cubic ZrV2O7 (Pa-3): theory against experiment

Static dielectric constant
- expt.: 15.8 (298 K, above 10 MHz, ceramic with some porosity)
- calculated, r2SCAN: 16.8
- calculated, HSE06: 17.8

Highest zone-center phonon (calculated without LO-TO splitting)
- expt.: 1023 cm⁻¹ (powder, 295 K, Raman)
- calculated, HSE06: 1072 cm⁻¹
- calculated, r2SCAN: 1046 cm⁻¹

Bulk modulus
- expt.: 17 GPa (high-pressure synchrotron X-ray powder diffraction)
- calculated, r²SCAN+U: 76 GPa
- calculated, r2SCAN: 77 GPa